DFT results

PBEsol run on Ba2CPNIBr (Pm), 2/2 superlattice finished: mean electron effective mass = 1.51 electron masses
rev-vdW-DF2 run on TiPt2Se3S3 (R-3), 2/2 superlattice (remark: doubtful) finished: mean electron effective mass = 1.07 electron masses
r2SCAN+D3(BJ) run on USbAsO6 (C2/m), 2/2 superlattice (remark: doubtful) finished: mean electron effective mass = 6.74 electron masses
PBEsol run on ordered Na0.5Li0.5ScS2 (P3m1), 3/3 superlattice finished: mean electron effective mass = 0.82 electron masses
MGGAC run on Sc3InS6 (R3) finished: mean electron effective mass = 0.80 electron masses
HLE17 run on HfO2 (Pmn21) (remark: doubtful) finished: mean electron effective mass = 1.37 electron masses
LAK run on rhombohedral perovskite cesium triiodogermanate (remark: doubtful: the k-mesh, or the interpolation on it, may be too coarse) finished: mean electron effective mass = 0.24 electron masses
r2SCAN run on CuBSeS (I212121), 1/1 superlattice (remark: doubtful) finished: mean electron effective mass = 0.43 electron masses
HSE06 run on IrSnS (P21/c) finished: mean electron effective mass = 1.88 electron masses
r2SCAN run on Cd4MgHgSe4Te2 (Pmm2), 1/1 superlattice finished: mean electron effective mass = 0.09 electron masses
LDA run on LiTaFeSn (F-43m) finished: mean electron effective mass = 0.48 electron masses
PBEsol run on HgInGaS4 (I-4), 1 + 1 superlattice finished: mean electron effective mass = 0.17 electron masses
HLE17 run on Ag2ScInS4 (I-4), 1/1 superlattice finished: mean electron effective mass = 1.21 electron masses
r2SCAN run on ordered Mg0.5Zn0.25Cd0.25S0.25Se0.75 (Cm), 1/1 superlattice finished: mean electron effective mass = 0.17 electron masses
r2SCAN run on ordered Hf0.5Ti0.5GeO4 (P2/c), 2/2 superlattice (remark: doubtful) finished: mean electron effective mass = 3.77 electron masses
rev-vdW-DF2 run on ScHBr2 (P63/mmc) finished: mean electron effective mass = 1.50 electron masses
r2SCAN run on KZrO3 (C2/m) finished: mean electron effective mass = 1.08 electron masses
TASK run on ScGaN2 (Pmc21) finished: mean electron effective mass = 0.34 electron masses
HSE06 run on LiLuPdSi (F-43m) finished: mean electron effective mass = 0.35 electron masses
HSE06 run on YScN2 (P4/mmm), 1/1 superlattice (remark: doubtful) finished: mean electron effective mass = 0.24 electron masses
r2SCAN run on chalcopyrite magnesium germanium diarsenide finished: mean electron effective mass = 0.10 electron masses
MVS run on Ti2Ru3Bi2 (R3m) finished: mean electron effective mass = 0.72 electron masses
r2SCAN run on Ba2Mg2BiSbH2 (P21/m), 2 + 2 superlattice (remark: doubtful) finished: mean electron effective mass = 0.44 electron masses
LDA run on PbO (plumbous oxide) (Pmn21) (remark: doubtful) finished: mean electron effective mass = 0.28 electron masses
HSEsol run on ordered Cs0.5Rb0.5Mg0.5Cd0.5Sb (Pmm2), 1/1 superlattice finished: mean electron effective mass = 0.18 electron masses
PBEsol run on Ba4CuAuAs2 (P4/mmm), 1/1 superlattice (remark: doubtful: the gap is so narrow that the bands may be inverted) finished: mean electron effective mass = 0.12 electron masses
vdW-DF2 run on delafossite silver aluminium oxide (R-3m) finished: mean electron effective mass = 0.53 electron masses
PBEsol run on ZnGa2Se4 (zinc selenogallate) (P-42m) finished: mean electron effective mass = 0.13 electron masses
mTASK run on wurtzite zinc monosulfide (P63mc) finished: mean electron effective mass = 0.24 electron masses [lab value: electron mass = 0.28 m_e (experimental value quoted from Madelung's 1992 compilation)]
r2SCAN run on MgZn3Hg2TeSSe4 (Cm), 1/1 superlattice finished: mean electron effective mass = 0.10 electron masses
BLYP+U run on wurtzite MgS (P63mc) finished: mean electron effective mass = 0.27 electron masses
r2SCAN run on Sr6SeTeS4 (C2) (remark: doubtful) finished: mean electron effective mass = 0.40 electron masses